Calculated properties

When In2MnSnS4 (space group I-42m) is calculated with HSE06 hybrid DFT, the V/N is 25.3 A^3/atom.
We ran DFT-LDA on gamma-molybdenum monocarbide (+2% isotropic strain within the (0001) plane) and found that its V/N is 10.4 A^3/atom.
We ran r2SCAN meta-GGA on rhombohedral BiAlO3 (space group R3c) and found that its V/N is 11.1 A^3/atom.
When Ti6HfNb2In3 (space group Cmmm) (-1.2% biaxial strain in the (001) plane) is calculated with DFT (PBEsol), the V/N is 17.9 A^3/atom.
When Sn5GeS2Se2Te2 (space group Cm) is calculated with optB88-vdW, the V/N is 29.7 A^3/atom.
When Cd3Y6Al2In (space group Immm) is calculated with r2SCAN meta-GGA, the V/N is 25.3 A^3/atom.
When AlB3N4 (space group Pm) (-0.5% [001] uniaxial strain) is calculated with rev-vdW-DF2, the V/N is 7.6 A^3/atom.
We ran r2SCAN-L on KBrF2 (space group R-3m) and found that its V/N is 23.7 A^3/atom.
When Ba3Sr3Zn2 (space group Immm) is calculated with PET-MAD-S 1.6 (machine-learned potential), the V/N is 44.5 A^3/atom.
We ran DFT-LDA on SrCdAg5 (space group I-4m2) and found that its V/N is 19.5 A^3/atom.
We ran rMS-RPBEl on Hf2MnRu (space group Fm-3m) and found that its V/N is 16.1 A^3/atom.
Experiment gives AlN (P63mc) a volume of 10.43 Å³/atom (diffraction). We ran DFT (PBEsol) on AlN (space group R3m) and found that its V/N is 10.5 A^3/atom.
When InPOTeSe2 (space group P1) is calculated with r2SCAN+D3(BJ)-ATM, the V/N is 26.8 A^3/atom.
We ran GFN1-xTB (tight binding) on Ge5Si3 (space group R3m) and found that its V/N is 23.5 A^3/atom.
When Rh4SiP (space group R-3m) is calculated with PET-OMat-S (machine-learned potential), the V/N is 14.5 A^3/atom.
We ran r2SCAN meta-GGA on HfZr3C4 (space group Cmmm) and found that its V/N is 12.9 A^3/atom.
When HfTiRh6 (space group P4/mmm) is calculated with PET-OMat-S (machine-learned potential), the V/N is 14.8 A^3/atom.
In experiments on TiNi2Ga (Fm-3m), the volume is 12.71 Å³/atom (diffraction). When Heusler TiNi2Ga is calculated with SevenNet-l3i5 (machine-learned potential), the V/N is 12.8 A^3/atom.
We ran DFT (PBEsol) on Al3As2Sb (space group I-4m2) (at 2 GPa) and found that its V/N is 24.2 A^3/atom.
Measurements on unstrained Ag3PS4 (Pmn21) find a volume of 21.32 Å³/atom (diffraction). When silver orthothiophosphate (space group Pmn2_1) (-0.5% isotropic strain within the (100) plane) is calculated with PET-MAD-S 1.6 (machine-learned potential), the V/N is 21.2 A^3/atom.
We ran PET-OMat-S (machine-learned potential) on MnNiGa (space group P6_3/mmc) and found that its V/N is 12.7 A^3/atom.
When CuAl5 (space group C2/m) is calculated with PET-OMAD-S (machine-learned potential), the V/N is 15.2 A^3/atom.
We ran HSE06 hybrid DFT on CdHg5Te6 (space group P31m) and found that its V/N is 35.3 A^3/atom.
We ran rev-vdW-DF2 on Ca2Li2HfSe5 (space group C2/m) and found that its V/N is 22.8 A^3/atom.